| formula | symmetry | system | measured | functional | remark | result |
|---|---|---|---|---|---|---|
| TaVO5 | Cmcm | on the lattice of TaNbO5 | - | hybrid DFT (HSE06) | - | calculated E_g (direct) 1.195 eV |
| Sc2InGaO6 | Cm | - | - | DFT-PBE | - | cell volume per atom 12 A^3/atom |
| high quartz (SiO2) | - | +3% biaxial strain in the (0001) plane, other dimensions held | - | DFT-PBE | - | mean biaxial stress (tension positive) 7.963 GPa |
| VWO5 | I4mm | - | - | DFT-PBEsol | - | cell volume per atom 16 A^3/atom |
| Ir8Ge3Si | Pmm2 | - | - | revTPSS | doubtful: it includes the strain energy of another functional's geometry | ΔE_f -0.2 eV per atom |
| NbVO5 | Cm | - | - | DFT-PBEsol | - | lattice constant a 12.28 Å; unit-cell parameter b 3.699 Å; lattice parameter c 3.999 Å; density ρ 4.093 g cm⁻³; avg. NN distance r_NN 1.765 Å; lattice angle β of the conventional cell 90.80 degrees |
| Y2GaN3 | Cm | - | - | PBE0@PBE | - | calculated energy gap 3.5 eV |
| HfSiO4 | F-43m | - | HfSiO4 (I41/amd): volume 10.73 Å³/atom (diffraction) | SevenNet-0+D3(BJ) (machine-learned potential) | - | cell volume per atom 23 A^3/atom |
| In2Al2As3Bi | Pm | - | - | PBEsol+D3(BJ) | - | cell volume per atom 27 A^3/atom |
| SnSi6C7 | R3m | - | - | DFT-PBEsol | - | calculated energy gap 0.7 eV |
| TaWSe4 | Pmmn | - | - | PBE+D3(BJ) | doubtful | density of states N(E) averaged over approximately E_F ± 0.4 eV 0.450 states/eV per atom |
| Ca2OCl2 | Cmmm | - | - | DFT (LDA) | - | lowest q = 0 optical phonon frequency ν_opt (minus sign if imaginary) -70.17 cm^-1 |
| CaPb | I4/mmm | on the lattice of CaIn | - | r2SCAN+rVV10 | - | density of states N(E) averaged over approximately E_F ± 0.4 eV 0.458 states/eV per atom |
| rutile VO2 | P42/mnm | - | density 4.65 g/cm³ (C4 (rutile type)), a = 4.55, c = 2.86 Å (rutile R, high-temperature phase) | DFT-PBEsol | - | density ρ 4.777 g cm⁻³; avg. NN distance r_NN 1.904 Å; lattice constant a 4.536 Å; lattice parameter c 2.803 Å; mean bond length between the V site and its 6 nearest neighbours 1.909 Å |
| Hf3NbN4 | C2/m | C2/m order with 46% unlike pairs | - | PET-MAD-S 1.6 (machine-learned potential) | - | cell volume per atom 11 A^3/atom |
| Fe2Co2N | P4/mmm | +1.6% biaxial strain in the (001) plane | - | DFT-PBE | - | lattice constant a 3.847 Å; lattice parameter c 3.648 Å; density ρ 7.492 g cm⁻³; avg. NN distance r_NN 2.029 Å; shortest N–neighbor distance in the first coordination shell 1.824 Å; longest center-to-vertex distance in the N coordination polyhedron 1.923 Å |